Calculated properties

Bi₂O₂(TeO₃) (space group P2₁)
functional: HSE06
theoretical least direct gap: 2.81 eV
experiment: Bi2O2(TeO3) (Aem2): band gap = 3.21 eV

Ti₇Ag₄ (space group I4/mmm)
functional: r2SCAN
net moment: 0.00 μB per atom

RbAgBr₄ (space group P2₁/c)
functional: r2SCAN+rVV10
density: 4.42 g/cm³
cohesive energy: 2.47 eV/atom

Mg₂CdSb₂ (space group Cm)
functional: HSE06
theoretical band gap: 0.00 eV

CrOsO₄ (space group P2₁/c)
functional: r2SCAN+U
density: 8.13 g/cm³
energy above competing phases: -22 meV/atom
states at Fermi level: 0.18 per eV per atom

YNp₂CN₂ (space group P4/nmm)
functional: r2SCAN
energy of formation: -1.23 eV per atom

TlAuSe (space group Pmma)
functional: HSE06
theoretical least direct gap: 0.96 eV

Rb₂CoF₄ (space group I4/mmm)
functional: r2SCAN+rVV10
volume: 16.3 Å³ per atom

Ce₂Co₃Si (space group P6₃/mmc)
functional: PBE
theoretical band gap: 0.00 eV

Ce₂UO₆ (space group Immm)
functional: r2SCAN+U
volume: 13.6 Å³ per atom

Ta₃CN (space group Cmcm)
functional: r2SCAN+rVV10
density: 15.55 g/cm³
energy above competing phases: 278 meV/atom
cohesive energy: 8.23 eV/atom
states at Fermi level: 0.34 per eV per atom

Sm2Co15Ga2 (space group R-3m)
functional: r2SCAN
remark: 4f moments left out
largest atomic moment: 1.84 μB
magnetisation: 1.12 T
size of the spin polarisation at Fermi level: 51 %
lead of parallel spins over the best other order: 127 meV per magnetic atom

LaPt₂Al₃ (space group P6/mmm)
functional: r2SCAN
energy of formation: -1.05 eV per atom

Cu₂CoO₃ (space group Pmmn), element: Cu
functional: PBEsol+U+V (U and V by linear response)
largest moment of an atom by PBEsol+U+V: 2.57 μB

LaRh₂In₃ (space group P6/mmm)
functional: r2SCAN
largest atomic moment: 0.06 μB
magnetisation: 0.02 T
size of the spin polarisation at Fermi level: 9 %
lead of parallel spins over the best other order: 0.7 meV per magnetic atom

Mo₃Se₂S₄ (space group Cmcm)
functional: HSE06
theoretical band gap: 1.60 eV